DFT results

At the PBE level, MoFePtNi (P4mm) shows a formation enthalpy of -0.12 eV/atom.
According to MACE-MPA-0 (machine-learned potential), a two-dimensional crystal of ScFeCl6 (remark: doubtful: the cell and its end members may not have kept one structure) has an enthalpy of mixing from the two-dimensional end members ScCl3 and FeCl3 of the same structure type of 22.49 meV/atom.
According to r2SCAN, Sc_Ca (q = 0) in CaScPt4 (#216) (24-atom cell, μi = μi(pure element)) has an E_form of -0.45 eV.
According to PBE, ordered In0.5Sc0.25Al0.25N (#10) has a mean In–neighbor distance (6 nearest neighbors) of 2.332 angstrom.
According to rev-vdW-DF2, the (100) face of SnPb2CGe2 (#119) (thickness t = 8.3 Å) has a work function Φ of 4.28 eV.
At the TPSS level, the (010) face of BiSbSeTe2 (#8) (thickness t = 4.3 Å) (remark: doubtful: it includes the strain energy of another functional's geometry) shows a γ_surf of 0.17 J m-2.
According to PBE, V_Mg (q = 0) (8-fold site) in Mg3Li2Au (#164) (36-site supercell) has a DOS within ~0.4 eV of EF of 0.344 states/eV per atom.
According to PBE, V_Ti (q = 0) (site 2 of 2) in ordered Hf0.25Ti0.75O2 (#115) (48-atom cell, μi = μi(pure element)) has an E_form of 15.09 eV.
At the MACE-MPA-0+D3(BJ) (machine-learned potential) level, a two-dimensional crystal of SnPtS2Se2 (#6) (3 monolayers) shows a cleavage energy of 0.51 J m-2.
According to LDA, a two-dimensional crystal of PdTaNbS6 (#8) (1 monolayer) has a cleavage energy of 0.32 J m-2.
At the HSE06@PBE level, wurtzite CdTe (P63mc) shows a theoretical Eg of 1.50 eV. Experimentally, CdTe (P63mc) has a band gap of 1.47 eV (film, UV-Vis absorption).
According to PBE, the (010) face of TiIrO4 (#65) (thickness t = 9.8 Å) has a mean NN distance of 1.946 angstrom, a film thickness (nucleus to nucleus) of 9.072 angstrom and a shortest interatomic distance d_min of 1.829 angstrom.
According to PBE, the (110) surface of TiNbGe4 (F222) (6.6 Å film) has a DOS within ~0.2 eV of EF of 0.571 states/eV per atom.
At the PBEsol level, TiSn2Si3O12 (P2) shows a mixing enthalpy with respect to P2 TiSiO4 and P2 SnSiO4 of -4.157 meV/atom.
According to HSE06+D3(BJ), the (110) face of cubic zinc monosulfide (thickness t = 3.8 Å) has an IP of 6.76 eV. Experiment gives it an ionisation energy of 7.5 eV ((110) face, photoemission).
At the PBEsol level, the (010) face of Zn2NCl (#33) (thickness t = 3.6 Å) shows an electron affinity χ of 3.80 eV.
According to r2SCAN, a neutral Cu interstitial in Ca3PI3 (I4132) (28-atom cell) has a theoretical largest gap near EF of 1.969 eV and a theoretical gap between the highest occupied and lowest unoccupied levels of 0.000 eV.
According to PBEsol, the (10-10) face of carborundum (#194) (thickness t = 9.9 Å) has a work function Φ of 6.05 eV. In the lab, SiC (4H, P63mc) shows a work function of 4.5 eV.
At the LDA level, V_As (q = 0) in ordered AlP0.6As0.4 (#119) (50-site supercell) shows a net spin magnetization integrated over the cell of 0.946 μ_B and a maximum spin magnetic moment on a single atom of 0.044 μ_B.
According to MACE-MPA-0+D3(BJ) (machine-learned potential), Sc3InGa2Al2O12 (#146) has a G_VRH of 88.34 GPa, an aggregate Young's modulus Y (VRH) of 227.1 GPa, a single-crystal elastic constant C11 of 346.4 GPa, a single-crystal elastic constant C12 of 160.6 GPa, a single-crystal elastic constant C13 of 100.5 GPa and a single-crystal elastic constant C33 of 227.7 GPa.
At the r2SCAN level, B_i (q = 0) in LiHg3 (#194) (24-atom supercell at +1.2% (0001) epitaxial strain) shows a DOS within ~0.4 eV of EF of 0.290 states/eV per atom.
According to PBEsol, Li2CdCl4 (Fd-3m) has a static dielectric constant ε0 of 8.4.
According to rev-vdW-DF2, the (11-20) face of Al2CS (#166) (thickness t = 9.6 Å) (remark: doubtful: the gap is so narrow that the bands may be crossed or inverted) has a theoretical Eg of 0.13 eV.
At the PBE+D3(BJ) level, the (110) face of orthorhombic tridymite (silicon(IV) oxide) (#20) (thickness t = 13.2 Å) shows an electron affinity χ of 5.00 eV. Measurements on SiO2 (amorphous) find an electron affinity of 0.9 eV (300 K, approximate).
At the PBE level, the (111) surface of AuIn2 (Fm-3m) (11.6 Å film) shows a γ_surf of 0.50 J m-2.
At the LDA level, the (11-20) face of IrCoNiSi6 (#156) (thickness t = 3.9 Å) (remark: doubtful: it includes the strain energy of another functional's geometry) shows a γ_surf of 1.85 J m-2.
According to PBEsol, the (100) face of monoclinic yttrium sesquioxide (thickness t = 4.5 Å) has a theoretical Eg of 3.16 eV. When bulk Y2O3 (cubic, Ia-3) is measured, the band gap is 5.6 eV.
According to PET-MAD-S 1.6 (machine-learned potential), GeC (Imm2) (remark: doubtful: it includes the strain energy of another functional's geometry) has a formation enthalpy of 0.80 eV/atom.
At the GFN1-xTB (tight binding) level, ordered Sn0.375Ge0.625 (#215) shows an average volume per atom of 27.1 A^3/atom.
At the LDA level, α-TiNBr (Pmmn) shows a theoretical largest gap near EF of 0.463 eV and a theoretical gap between the highest occupied and lowest unoccupied levels of 0.463 eV.
According to SevenNet-l3i5 (machine-learned potential), the (11-20) face of ordered ZnS0.25Se0.25Te0.5 (#156) (thickness t = 10.2 Å) has a γ_surf of 0.16 J m-2.
According to PBE, B2 MgAg has a lattice parameter a of 3.333 angstrom, a mass density of 5.926 g/cm³, a mean NN distance of 2.887 angstrom and a mean Mg–neighbor distance (8 nearest neighbors) of 2.887 angstrom. Experimentally, it has a = 3.23 Å (diffraction) and a density of 6.033 g/cm³ (beta', single crystal, 300 K).